Computed values

Ti3S in No. 167 was studied in HSE, where its cell volume per atom equals 16.7 Å³ per atom.
TiSi3C4 in R3m was studied in r²SCAN, where its orientationally averaged effective hole mass (harmonic average) equals 0.700 m_e.
Within MACE-MPA-0+D3(BJ) (machine-learned potential), ZnScGaSe2STe in No. 1 is found to have a bulk modulus of 35 GPa.
Ga2TaNbO8 in No. 3 was studied in GGA-PBEsol (remark: doubtful), where its orientationally averaged effective hole mass (harmonic average) equals 2.087 m_e.
Within GGA-PBEsol, HfAuCu4 in No. 216 (under 2 GPa pressure) is found to have a lowest optical phonon frequency at Γ (imaginary shown as negative) of 106.1 cm^-1.
Pd4S3O in No. 121 was studied in r²SCAN, where its average DOS within approximately ±0.4 eV of the Fermi level equals 0.250 states/eV per atom, its G_VRH equals 22.95 GPa, its Hill-averaged Young's modulus equals 64.76 GPa, its maximum zone-centre phonon frequency ω_max of the modelled cell equals 447.1 cm^-1, its enthalpy of mixing ΔH_mix from the P42/mmc end members PdO and PdS equals 38.35 meV per atom and its Voigt-Reuss-Hill Poisson ratio ν_VRH equals 0.411.
Within GFN1-xTB (tight binding), ordered Sn0.25Si0.125Ge0.625 in No. 8 ((001) biaxial strain, ε = +3%) is found to have a ΔE vs. the undeformed cell of 14.52 meV per atom and an average in-plane normal stress (+ tensile, − compressive) of 2.951 GPa.
Within HSE, Mg6La4CdAg in No. 42 is found to have a formation enthalpy of -0.19 eV/atom.
InGa3P2Sb2 in No. 5 was studied in SCAN (remark: doubtful: it includes the strain energy of another functional's geometry), where its enthalpy of mixing ΔH_mix from the I-42d end members In2PSb and Ga2PSb equals 11.28 meV per atom.
Co3Ga2B2 in No. 65 was studied in HSEsol, where its computed bandgap energy equals 0.00 eV.
Within PET-OMat-S (machine-learned potential), YCo2B2 in No. 139 is found to have a cell volume per atom of 11.9 Å³ per atom. In the lab, it shows a volume of 11.84 Å³/atom (diffraction).
Within GGA-PBEsol, Ta2WRu in No. 225 (remark: doubtful) is found to have an average DOS within approximately ±0.2 eV of the Fermi level of 0.474 states/eV per atom and an avg. Fermi velocity vF of 3.209 10⁵ m/s.
BeZn3SeTeS2 in Pmm2 was studied in HSE, where its G_VRH equals 34.31 GPa, its Hill-averaged Young's modulus equals 87.66 GPa, its maximum zone-centre phonon frequency ω_max of the modelled cell equals 505.0 cm^-1, its enthalpy of mixing ΔH_mix from the Pmm2 end members BeZn3SeTe3 and BeZn3SeS3 equals 37.67 meV per atom, its Voigt-Reuss-Hill Poisson ratio ν_VRH equals 0.278 and its polycrystalline longitudinal sound velocity equals 4.886 km/s.
1T-TaS2 in No. 164 was studied in LDA+SOC, where its computed bandgap energy equals 0.00 eV.
Within r²SCAN, CdV2O4 in Fd-3m (remark: not the ground state) is found to have a cell volume per atom of 11.6 Å³ per atom. Experimentally, it has a volume of 11.74 Å³/atom (diffraction).
ordered Al0.75Ga0.25O in No. 1 (+2.4% [001] uniaxial strain, lateral dimensions fixed) was studied in r²SCAN (remark: without LO-TO splitting), where its top zone-centre optical mode equals 725 cm^-1.